PBE+D3 run on monoclinic Bi2Sb2SeTe5 [Cm, No. 8] (remark: doubtful: the gap is so narrow that the bands may be crossed or inverted) finished: computed band gap = 0.1 eV
RPBE run on AsGa, (110)-oriented surface, slab thickness = 6.0 Å finished: computed band gap = 0.3 eV [measured: bulk AsGa (zincblende, F-43m): band gap = 1.42 eV (300 K, spectroscopic ellipsometry)]
HSE06 run on monoclinic HfS2Se2Sn [Pm, No. 6] (remark: doubtful: the gap is so narrow that the bands may be crossed or inverted) finished: computed band gap = 0.1 eV
r2SCAN run on monoclinic Cd2HgMg2Te5 [C2, No. 5] finished: computed band gap = 1.5 eV
optB88-vdW run on CdI2-type HfS2, free-standing 2D crystal, 3L finished: computed band gap = 1.1 eV [measured: bulk HfS2 (1T, CdI2-type, P-3m1): band gap = 1.99 eV (300 K, optical absorption)]
PW91 run on orthorhombic CsI3 [Pnma, No. 62], (001)-oriented surface, slab thickness = 15.7 Å finished: computed band gap = 1.8 eV [measured: bulk CsI3 (Pnma): band gap = 1.79 eV (single crystal)]
HSE06@PBE run on MgZnCl4 [C2/m], sheet, 2 layers finished: computed band gap = 6.0 eV
HSE06 run on zircon LuO4V, (110)-oriented surface, slab thickness = 5.0 Å finished: computed band gap = 4.7 eV [measured: bulk LuO4V (I41/amd): band gap = 3.8 eV (single crystal)]
PBE0@PBE run on trigonal ordered InAs0.5P0.5 [P3m1, No. 156], (11-20)-oriented surface, slab thickness = 4.2 Å finished: computed band gap = 3.3 eV
HSE06 run on rhombohedral ordered Ga0.6Al0.4P [R3m, No. 160] finished: computed band gap = 2.3 eV
r2SCAN run on Si2Ti, (001) surface slab, roughly 7 Å in thickness, outermost Si sites occupied by Sn finished: computed band gap = 0.0 eV
PBE run on SrTaNO2 [Pmc21], (010) surface, 5.7 Å film finished: computed band gap = 2.8 eV [measured: bulk SrTaNO2 (perovskite, I4/mcm): band gap = 2.2 eV]
PBE0 run on orthorhombic AgAuLi2O2 [Fmmm, No. 69] finished: computed band gap = 3.0 eV
WC run on antiperovskite La3InN [Pm-3m] finished: computed band gap = 0.0 eV
LDA run on orthorhombic HfO4Sn [Cmmm, No. 65], (100)-oriented surface, slab thickness = 10.3 Å finished: computed band gap = 1.0 eV
B3LYP run on NaH [Fm-3m] finished: computed band gap = 5.5 eV
LDA run on orthorhombic Al2Ga2PSb3 [Amm2, No. 38] finished: computed band gap = 0.2 eV
PBE run on Cd2ZnSeTe2 [Imm2] finished: computed band gap = 0.8 eV
RPBE run on orthorhombic Bi2Li2SSe3 [Imm2, No. 44], (100)-oriented surface, slab thickness = 8.4 Å finished: computed band gap = 0.7 eV
LDA run on orthorhombic ordered AlP0.75As0.25 [Amm2, No. 38] finished: computed band gap = 1.2 eV
HSE06 run on O2Zr, (001) surface slab, thickness ≈ 8 Å finished: computed band gap = 5.5 eV
HSE06@PBE run on hexagonal ClFSr [P63/mmc, No. 194], (11-20)-oriented surface, slab thickness = 4.1 Å finished: computed band gap = 7.2 eV
PBE+D3(BJ) run on ScVTe10 [Amm2] finished: computed band gap = 0.0 eV
HSE06 run on rhombohedral ordered Mg0.5Cd0.5Te [R3m, No. 160] finished: computed band gap = 2.2 eV